DFT results

Calculations on NbOF2 [P4/mmm] with LDA yield a Debye temperature Θ_D from the average sound velocity of 511.1 K.

With GGA-PBEsol, we obtain for orthorhombic Ru2Co2Ni3 [No. 65] (constrained to the Fe2Co2Ni3 lattice) a density of states within about 0.2 eV of the Fermi energy of 1.353 states/eV per atom, a near-E_F spin polarization of -33.00 % and a maximum spin magnetic moment on a single atom of 1.595 μB.

Calculations on trigonal Mo3Co4Sn2 [No. 164] ([1-100], [0001] shear strain component = +2.25%) with HISS yield a magnetic moment of 0.86 μB per atom.

With HSE12s, we obtain for KAgC2 [P42/mmc] an E_onset (α = 10 μm⁻¹) of 4.159 eV, an optical reflectance for 589 nm light of 9.495 %, a n at 589 nm of 1.891, an extinction coefficient at 589 nm of 0.000, a n at 193 nm of 1.339 and an extinction coefficient at 193 nm of 0.745.

With PET-OMat-S (machine-learned potential), we obtain for trigonal Ru7IrNi2 [No. 156] a softest optical mode frequency at q = 0 (negative if unstable) of 48.33 cm^-1.

Calculations on rhombohedral ordered In0.8Ga0.2P0.8Sb0.2 [No. 160] with PET-MAD-S 1.6 (machine-learned potential) yield an incompressibility of 61 GPa.

With v2-sregTM, we obtain for tetragonal Ni3Cu5 [No. 99] (uniaxial [110] strain of +2%) a density of states within about 0.2 eV of the Fermi energy of 0.905 states/eV per atom.

With r2SCANh, we obtain for SrOs2O6 [P63/mcm] (remark: doubtful) a calculated band gap E_g of 0.35 eV.

Calculations on dimorphite (As4S3) [Pnma] with N12 yield a CBM effective mass of 1.17 m0.

Calculations on Pt2NiAg3 [C2/m] with TASK yield a calculated band gap E_g of 0.00 eV.

With evGW0@r2SCAN, we obtain for hexagonal GeC (germanium carbide) [No. 194] (uniaxial [0001] strain of -3.6%) a calculated band gap E_g of 0.55 eV.

Calculations on ZrPdSi [P-62m] with SG4 yield a V/N of 16.1 Å³/atom.

With rSCAN, we obtain for rhombohedral CuLuTe2 [No. 166] (remark: doubtful: it includes the strain energy of another functional's geometry) a formation enthalpy of -0.80 eV/atom.

With HSE, we obtain for trigonal Rb3ClBr2 [No. 164] a calculated band gap E_g of 5.48 eV.

With HSE, we obtain for hexagonal Sc3O [No. 182] (ε_biax = +1% in the (0001) plane) a density of states within about 0.2 eV of the Fermi energy of 0.610 states/eV per atom.

Calculations on tetragonal TiPt8 [No. 139] (uniaxial [001] strain of +0.5%) with EAM (force field) yield an E(ε) − E(0) of 0.147 meV atom⁻¹ and a uniaxial stress (+ tensile, − compressive) of 0.591 GPa.

Calculations on KHCl2 [I4/mcm] with rev-vdW-DF2 yield a CBM effective mass of 0.42 m0.

With TM, we obtain for Co2AgS4 [Fd-3m] a density of states within about 0.4 eV of the Fermi energy of 0.507 states/eV per atom.

With optB88-vdW, we obtain for rhombohedral BaPb3 [No. 166] (ε_biax = -1.6% in the (0001) plane) a density of states within about 0.4 eV of the Fermi energy of 0.521 states/eV per atom, an E(ε) − E(0) of 3.381 meV atom⁻¹ and a ⟨σ_∥⟩ (tension positive) of -0.933 GPa.

Calculations on RePd2Co [I4/mmm] (on the lattice of MnPd2Co) with GGA-PBEsol yield a calculated band gap E_g of 0.00 eV.

Calculations on Zn3Al2O6 [R3m] with GGA-PBEsol yield an arithmetic mean of the Voigt and Reuss shear moduli of 55.28 GPa, a Young's modulus (Voigt–Reuss–Hill average) of 150.2 GPa, a single-crystal elastic constant C11 of 248.9 GPa, a single-crystal elastic constant C12 of 154.6 GPa and a single-crystal elastic constant C13 of 115.0 GPa.

With HSEsol, we obtain for tetragonal IrCo4Al5 [No. 123] a V/N of 11.4 Å³/atom.

With GGA-PBEsol, we obtain for tetragonal LaPtPb2Si [No. 107] a formation enthalpy of -0.47 eV/atom.

With non-SCC DFTB (tight binding), we obtain for orthorhombic tridymite (SiO2) [C2221] (+1% uniaxial strain along [100]) a V/N of 14.1 Å³/atom. In experiments on unstrained SiO2 (C2221), the volume is 15.08 Å³/atom (diffraction).

Calculations on TiCo3B2 [P6/mmm] with HSE12s (remark: doubtful: the cell isn't fully relaxed; without LO-TO splitting) yield a top zone-centre optical mode of 770 cm^-1.

With r²SCAN, we obtain for hexagonal Pt5Cu [No. 187] a calculated density of 19.38 g/cm3, an avg. NN distance r_NN of 2.683 Å, a lattice constant a of 2.723 Å, a c lattice constant of 13.86 Å and a ⟨d_NN⟩ (Pt site, 12-fold coordination) of 2.775 Å.

Calculations on triclinic C6H8B2Se4 [No. 2] with rVV10 (remark: doubtful) yield a m_h* (harmonic average over directions) of 1.964 m0.

Calculations on rhombohedral ZnAl2Se4 (zinc aluminum selenide) [No. 166] with r2SCAN+D4 yield a calculated lowest direct band-gap energy E_dir of 1.709 eV. Experimentally, ZnAl2Se4 (I-4) has a band gap of 3.5 eV (single crystal, 298 K).

With PET-OMat-S+D3(BJ) (machine-learned potential), we obtain for rhombohedral ordered AlSe0.5S0.5 [No. 160] an arithmetic mean of the Voigt and Reuss shear moduli of 18.66 GPa, a Young's modulus (Voigt–Reuss–Hill average) of 46.57 GPa, a single-crystal elastic constant C11 of 98.98 GPa, a single-crystal elastic constant C12 of 29.34 GPa, a single-crystal elastic constant C13 of 10.05 GPa and a single-crystal elastic constant C33 of 30.80 GPa.

Calculations on rhombohedral ScHfP2 [No. 166] with r²SCAN yield a single-crystal elastic constant C13 of 84.05 GPa, a single-crystal elastic constant C33 of 206.7 GPa, a single-crystal elastic constant C44 of 103.7 GPa, a ν_H of 0.230, a longitudinal sound velocity v_l (polycrystalline) of 6.029 km/s and an isotropic aggregate V_S of 3.571 km/s.

With HSE, we obtain for stannite copper manganese tin sulfide [No. 121] a maximum spin magnetic moment on a single atom of 4.361 μB. As measured, it has an ordered moment of 4.28 μB (single crystal, for Mn, 2 K, single-crystal neutron diffraction).

With HSE, we obtain for cubic perovskite strontium ferrate(IV) (moments aligned ↑↑↓) a calculated band gap E_g of 0.00 eV. Experiment gives SrFeO3 (Pm-3m) a band gap of 0.0 eV (film, ellipsometry).